Computed values

PbBiO2Cl (No. 11), Ge incorporated on the Bi sublattice (Ge_Bi), substituted fraction x = 1/8; HSE06 hybrid DFT; length of lattice vector a: 5.631 angstrom; lattice constant b: 5.548 angstrom; lattice constant c: 6.914 angstrom; average distance from the dopant site to its 4 nearest neighbors: 1.912 angstrom; volumetric strain based on volume per atom: -0.660 %
Sr-Mg-Rh compound SrMg2Rh (No. 160), Cd incorporated on the Mg sublattice (Cd_Mg) (site 1 of 2), substituted fraction x = 1/16; r2SCAN meta-GGA; length of lattice vector a: 4.603 angstrom; lattice constant c: 16.93 angstrom; average distance from the dopant site to its 6 nearest neighbors: 2.835 angstrom; volumetric strain based on volume per atom: -0.321 %
ScInS3 (scandium indium sulfide) (No. 11); HSE06+D3; length of lattice vector a: 6.476 angstrom; lattice constant b: 3.848 angstrom; lattice constant c: 10.04 angstrom; crystallographic density Dx: 3.439 g/cm^3; mean nearest-neighbour distance: 2.461 angstrom; β (conventional cell): 98.83 degrees
Sn5Ge3Si4 (No. 156); r2SCAN meta-GGA; length of lattice vector a: 4.189 angstrom; lattice constant c: 20.98 angstrom
W-Ni-Zn compound WNi12Zn3 (No. 123), Co incorporated on the Ni sublattice (Co_Ni) (site 4 of 5), doped with 8.33% cobalt; r2SCAN meta-GGA; length of lattice vector a: 3.565 angstrom; lattice constant c: 14.05 angstrom; average distance from the dopant site to its 12 nearest neighbors: 2.513 angstrom; volumetric strain based on volume per atom: 0.026 %
CdHg3Zn4Te8 (cadmium mercury zinc telluride) (No. 25); r2SCAN meta-GGA; length of lattice vector a: 4.472 angstrom; lattice constant b: 8.969 angstrom; lattice constant c: 12.72 angstrom
CsAgCl2 (P4/nmm); r2SCAN meta-GGA; length of lattice vector a: 5.062 angstrom; lattice constant c: 9.858 angstrom
Ti4RuNi3Si4 (Pm), Bi substituting for Si (site 4 of 4), 1 in 8; r2SCAN meta-GGA; length of lattice vector a: 6.263 angstrom; lattice constant b: 3.758 angstrom; lattice constant c: 7.103 angstrom; average distance from the dopant site to its 9 nearest neighbors: 2.694 angstrom; volumetric strain based on volume per atom: 4.401 %
SnGe12Si3 (No. 6); DFT (PBEsol); length of lattice vector a: 6.979 angstrom; lattice constant b: 4.023 angstrom; lattice constant c: 13.32 angstrom
ScGe (scandium germanide) (No. 15); r2SCAN meta-GGA; length of lattice vector a: 4.012 angstrom; lattice constant b: 10.09 angstrom; lattice constant c: 3.767 angstrom
Mn3Fe8Si5 (manganese iron silicide) (No. 221), Ge incorporated on the Si sublattice (Ge_Si) (site 3 of 3), doped with 20% germanium; DFT (PBEsol); length of lattice vector a: 5.531 angstrom; average distance from the dopant site to its 8 nearest neighbors: 2.414 angstrom; volumetric strain based on volume per atom: 1.384 %
Sb4O5Br2 (P21/c); r2SCAN meta-GGA; length of lattice vector a: 6.725 angstrom; lattice constant b: 5.198 angstrom; lattice constant c: 13.48 angstrom [measured: a = 6.607, b = 5.143, c = 13.47 Å (single crystal, 293 K, single-crystal X-ray diffraction, on the paper's own axes)]